First-principles data

Al2 B12 Ca1 Na2 Si2 [I4/mmm, no. 139], spin polarisation off by r2SCAN meta-GGA -> shear modulus 72 GPa, Young's modulus 178 GPa
NaScTi2O6 [P21/m] by HSE06 hybrid DFT -> calculated band gap 3.91 eV
Cr1 S4 Zn3 [I222, no. 23] by r²SCAN+rVV10 -> density 3.99 g/cm³, energy above competing phases 120 meV/atom, cohesive energy 3.48 eV/atom
vanadium(III) oxide hydroxide (VO(OH)) [Pna2$_1$, no. 33] by r²SCAN+rVV10 -> volume 8.1 Å³/atom
CoCrO4 [Cmcm] by r2SCAN meta-GGA -> net magnetic moment 0.00 μB/atom
lithium scandium oxide (LiScO$_2$) [I4$_1$/amd, no. 141] by r²SCAN, harmonic -> lowest optical phonon at Γ (negative if imaginary) by r2SCAN 150 cm⁻¹, highest phonon at Γ without the LO shift by r2SCAN 524 cm⁻¹, lowest phonon among the waves that double the cell (negative if imaginary) by r2SCAN 111 cm⁻¹, most imaginary phonon (negative, or 0 if there is none) by r2SCAN 0 cm⁻¹, top of the phonon spectrum by r2SCAN 767 cm⁻¹, mean phonon frequency by r2SCAN 363 cm⁻¹
beta-AuSe [C2/m] by r²SCAN+rVV10 -> volume 23.4 Å³/atom; vs experiment: volume 23.02 Å³/atom (diffraction)
NbO-type molybdenum mononitride by DFT (PBE) -> volume 11.6 Å³/atom; vs experiment: MoN (P63mc): volume 10.01 Å³/atom (diffraction)
Be11Si2B6 [C222] by DFT (PBE) -> net magnetic moment 0.00 μB/atom
Li2 Mn1 O6 Re1 [R3, no. 146] by r2SCAN meta-GGA -> volume 10.0 Å³/atom
Ag1 Ho1 Se2 [P2$_1$/c, no. 14] by HSE06 hybrid DFT (remark: 4f levels left out) -> calculated least direct gap 1.68 eV
Co1 Sn1 [P6/mmm, no. 191] by r2SCAN meta-GGA (remark: the magnetic order is undecided) -> magnetisation 0.00 T, size of the spin polarisation at Fermi level 0.0 %
P4 Ru1 V3 [Pmna, no. 53] by r2SCAN meta-GGA -> density 5.87 g/cm³, energy above competing phases 56 meV/atom, cohesive energy 5.03 eV/atom, states at Fermi level 0.47 per eV per atom
MgCu2ZnAs2 [P4mm] by HSE06 hybrid DFT -> calculated band gap 0.00 eV
Cs2KAs [P63/mmc] by DD-r²SCANH with spin-orbit coupling -> excess of the least direct gap over the band gap by DD-r2SCANH 0.13 eV
Li1 N6 Na2 O2 Sc1 [C2/m, no. 12] by r²SCANh -> calculated least direct gap 4.79 eV, density 2.60 g/cm³, energy above competing phases 69 meV/atom
O5 Sc2 Tc1 [C2/m, no. 12] by a learned potential, on a structure that the potential relaxed and DFT didn't -> volume by a learned potential, on a structure that it relaxed and DFT didn't 11.28 Å³ per atom, formation energy by a learned potential, on a structure that it relaxed and DFT didn't -3.034 eV per atom, energy above rivals by a learned potential, on a structure that it relaxed and DFT didn't 26 meV per atom
sodium hexahydroaluminate (Na$_3$AlH$_6$) [Fm$\bar{3}$m, no. 225] by HSE06 hybrid DFT -> calculated least direct gap 3.83 eV
Cu2 O3 Tl2 [C2/m, no. 12] by r²SCAN+rVV10 -> calculated band gap 0.90 eV
vanadium(II) oxide (VO) [P6$_3$/mmc, no. 194] by r²SCAN+U -> largest atomic moment 2.11 μB, magnetisation 0.00 T, lead of parallel spins over the best other order -508 meV per magnetic atom
Bi3 F1 O4 [P2/c, no. 13] by r2SCAN meta-GGA -> volume 18.1 Å³/atom
CaY2Ni2Si4 [Cmcm] by r2SCAN meta-GGA -> density 4.42 g/cm³, cohesive energy 5.02 eV/atom, states at Fermi level 0.43 per eV per atom
Ir1 P1 Te1 [P2$_1$3, no. 198] by r2SCAN meta-GGA -> volume 18.6 Å³/atom
tungsten(IV) telluride (WTe$_2$) [R$\bar{3}$m, no. 166] by r²SCAN+rVV10 -> density 9.32 g/cm³, energy above competing phases 37 meV/atom, cohesive energy 4.55 eV/atom; vs experiment: WTe2 (Pmn21): density 9.4 g/cm³